Computed values

With r2SCAN, we obtain for CoBe<sub>15</sub>S<sub>16</sub> [I-43m] an E<sub>form</sub> of -1.17 eV atom⁻¹.
Calculations on In<sub>2</sub>BiS<sub>4</sub> [Imma] with r2SCAN+rVV10 yield an E<sub>form</sub> of -0.55 eV atom⁻¹.
With r2SCAN+U, we obtain for CaCo<sub>3</sub>O<sub>13</sub>P<sub>3</sub> [P2<sub>1</sub>/m] an E<sub>form</sub> of -2.15 eV atom⁻¹.
Calculations on IrBe<sub>8</sub>Cd<sub>31</sub>Te<sub>40</sub> [P1] with r2SCAN+rVV10 yield an E<sub>form</sub> of -0.46 eV atom⁻¹.
With HSE06+D3, we obtain for MoSe2 [P63/mmc] an E<sub>form</sub> of -0.76 eV atom⁻¹. Measurements on it find a formation enthalpy of -234.2 kJ/mol (powder, 298.15 K, fluorine-combustion calorimetry).
With r2SCAN+rVV10, we obtain for Sc<sub>3</sub>B<sub>4</sub> [Immm] an E<sub>form</sub> of -0.72 eV atom⁻¹.
With r2SCAN, we obtain for BaPt3In2 [P6/mmm] an E<sub>form</sub> of -0.75 eV atom⁻¹.
With r2SCAN, we obtain for Zr<sub>4</sub>N<sub>3</sub> [C2/m] an E<sub>form</sub> of -1.71 eV atom⁻¹.
Calculations on CsGe<sub>26</sub>Te<sub>27</sub> [Fm-3m] (non-spin-polarized) with HSEsol yield an E<sub>form</sub> of -0.05 eV atom⁻¹.
With r2SCAN+rVV10, we obtain for BiDy<sub>3</sub>O<sub>3</sub> [C2/m] an E<sub>form</sub> of -3.13 eV atom⁻¹.
With HSEsol, we obtain for Zn<sub>2</sub>BaO<sub>3</sub> [Cmc2<sub>1</sub>] an E<sub>form</sub> of -1.98 eV atom⁻¹.
Calculations on SbBF<sub>8</sub> [Cmcm] with r2SCAN+rVV10 yield an E<sub>form</sub> of -2.63 eV atom⁻¹.